First-principles data

PbGeC2 [P-4m2] (-2% uniaxial strain along [110]) was studied in DFT (PBEsol), where its a equals 3.426 Å, its c lattice constant equals 5.002 Å, its D_calc equals 8.595 g/cm3, its average distance from each atom to its closest neighbor equals 2.070 Å, its min. Pb–1NN distance equals 2.241 Å and its longest Pb–neighbour distance in the first coordination sphere equals 2.241 Å.
TaMoTe4 [P2/m, monoclinic] was studied in rVV10, where its electronic DOS in a window of about ±0.2 eV centered on the Fermi energy equals 0.609 states/eV per atom.
SnMgSeTe [P3m1, trigonal] (using the PbMgSeTe cell parameters) was studied in PBE0@PBE, where its theoretical electronic band gap equals 1.4 eV.
Experimentally, AlAs (F-43m) has a volume of 22.67 Å³/atom (diffraction). WZ AlAs was studied in DFT (PBE), where its volume equals 23 Å3/atom.
K2CuBiF6 [P4/mmm] was studied in DFT (PBEsol), where its heat of formation equals -2.2 eV/atom.
Within r2SCAN meta-GGA, Ga3AsSb2 [I-4m2, tetragonal] (+2.4% strain applied along the [001] axis) is found to have a volume of 27 Å3/atom.
When unstrained NiCr2O4 (Fddd) is measured, the ordered moment is 1.83 μB (for Ni, 2 K, neutron powder diffraction). Within DFT (PBEsol), spinel NiCr2O4 [Fd-3m, cubic] (-2.25% strain applied along the [001] axis) is found to have an electronic DOS in a window of about ±0.4 eV centered on the Fermi energy of 0.511 states/eV per atom, a spin polarization around the Fermi energy of 97.34 %, a maximum atom-resolved spin moment of 2.238 Bohr magnetons, an E_strain of 1.318 meV per atom and a uniaxial stress (+ tensile, − compressive) of -2.039 GPa.
CdMnZnS3 [Imm2, orthorhombic] (+1.5% (001) biaxial strain, out-of-plane dimension fixed) was studied in PET-OMat-S+D3(BJ) (machine-learned potential), where its E_strain equals 3.991 meV per atom and its average in-plane normal stress (+ tensile, − compressive) equals 1.903 GPa.
Within PBE+U, Cs2NaCr3F12 [R-3m, rhombohedral] is found to have a volume of 17 Å3/atom.
Experimentally, ScN (Fm-3m) has a highest zone-centre phonon of 340.7 cm⁻¹ (film, spectroscopic ellipsometry). Within DFT (PBE), B1 ScN (remark: without LO-TO splitting) is found to have a highest-frequency Γ mode without LO–TO splitting of 282 cm-1.
Within DFT (PBEsol), LaGdCuO4 [Cmcm, orthorhombic] is found to have a total magnetic moment per atom of 1.0 Bohr magnetons per atom.
Within r2SCAN meta-GGA, Y2InGaO6 [P-6m2, hexagonal] (+2% strain applied along the [11-20] axis) is found to have a volume of 13 Å3/atom.
tetragonal BaTiO3 (-0.75% equibiaxial strain in (100)) was studied in DFT (PBE), where its E_strain equals 1.020 meV per atom and its average in-plane normal stress (+ tensile, − compressive) equals -1.648 GPa.
In experiments on unstrained CdZnSe2 (alloy, F-43m), the band gap is 2.1 eV (experimental value quoted from Adachi's 2009 compilation). CdZnSe2 [P3m1, trigonal] (shear strain of +4.5% between the [1-100] and [0001] directions) was studied in DFT (PBE), where its theoretical direct band gap equals 0.740 eV.
InB7N8 [Imm2, orthorhombic] was studied in vdW-DF, where its theoretical electronic band gap equals 0.0 eV.
Within revTPSS, Y2FeAlO6 [P4/mmm, tetragonal] (external pressure of 12 GPa) is found to have an electronic DOS in a window of about ±0.2 eV centered on the Fermi energy of 0.261 states/eV per atom, a spin polarization around the Fermi energy of -86.93 % and a maximum atom-resolved spin moment of 0.973 Bohr magnetons.
In2GaAlO6 [R3, rhombohedral] was studied in DFT (PBEsol) (remark: without LO-TO splitting), where its highest-frequency Γ mode without LO–TO splitting equals 650 cm-1.
TiHfCN [R3m, rhombohedral] (+3% [0001] uniaxial strain, lateral dimensions fixed) was studied in AM05, where its electronic DOS in a window of about ±0.2 eV centered on the Fermi energy equals 0.311 states/eV per atom and its mean Fermi velocity ⟨v_F⟩ equals 6.504 10⁵ m/s.
Sr2PbRuO6 [P4/mmm] was studied in DFT (PBE) (remark: doubtful: it includes the strain energy of another functional's geometry), where its heat of formation equals -1.7 eV/atom.
In experiments on unstrained TiO2 (anatase, I41/amd), the electron mass is 1 m_e (approximate). anatase TiO2 [I41/amd] (+1.2% biaxial strain in the (001) plane) was studied in DFT (PBE), where its average electron effective mass equals 0.60 mₑ.
GaAl3 [Cmmm, orthorhombic] was studied in PET-OMat-S (machine-learned potential), where its arithmetic mean of the Voigt and Reuss shear moduli equals 15.53 GPa, its Young's modulus (Voigt–Reuss–Hill average) equals 43.12 GPa, its Poisson's ratio from the Hill-averaged bulk and shear moduli equals 0.389, its aggregate compressional wave velocity V_P equals 4.796 km/s, its shear sound speed (polycrystalline) equals 2.046 km/s and its Debye temperature from elastic wave velocities equals 268.5 K.
Within DFT (PBE), SnC4Si [P3m1, trigonal] is found to have a volume of 11 Å3/atom.
Within PET-MAD-S 1.6 (machine-learned potential), Sc4In3N7 [R3m] is found to have a heat of formation of -1.2 eV/atom.
In experiments on Nb2O5 (C2/c) at ambient pressure, the volume is 11.91 Å³/atom (diffraction). Within DFT (PBEsol), Nb2O5 [I4/mmm, tetragonal] (external pressure of 2 GPa) is found to have a volume of 18 Å3/atom.
Experiment gives unstrained MoN (P63mc) a volume of 10.01 Å³/atom (diffraction). NiAs-type MoN (-1.6% equibiaxial strain in (10-10)) was studied in PET-OMat-S (machine-learned potential), where its volume equals 10 Å3/atom.
Within DFT (PBEsol), an ultrathin sheet of SnMgO2 (-1% equibiaxial in-plane strain) is found to have an average electron effective mass of 0.72 mₑ.
Pb2MnSb6O18 [R3m, rhombohedral] was studied in PBE+U, where its a equals 10.51 Å and its c lattice constant equals 11.21 Å.
MgAu4Sn [F-43m] was studied in DFT (PBE), where its volume equals 20 Å3/atom.
In the lab, unstrained NiFe (alloy, Fm-3m) shows an ordered moment of 2.6 μB (for Fe, neutron diffuse scattering). Within r2SCAN meta-GGA, L10 NiFe [P4/mmm] (-0.5% biaxial strain in the (001) plane) is found to have an electronic DOS in a window of about ±0.2 eV centered on the Fermi energy of 0.602 states/eV per atom, a mean Fermi velocity ⟨v_F⟩ of 5.035 10⁵ m/s, a spin polarization around the Fermi energy of -51.84 %, a maximum atom-resolved spin moment of 2.896 Bohr magnetons, an E_strain of 0.317 meV per atom and an average in-plane normal stress (+ tensile, − compressive) of -1.169 GPa.
Within PET-OMat-S (machine-learned potential), Ga3Al2As3Sb2 [I-4m2, tetragonal] (+1.5% strain applied along the [110] axis) is found to have a volume of 26 Å3/atom.
An ultrathin sheet of Zr2VWSe8 (using the Zr2VWS8 cell parameters) was studied in DFT (PBE), where its electronic DOS in a window of about ±0.2 eV centered on the Fermi energy equals 0.553 states/eV per atom and its spin polarization around the Fermi energy equals 32.60 %.
Al2PAs [P3m1] was studied in DFT (PBE), where its Debye temperature from elastic wave velocities equals 441.3 K.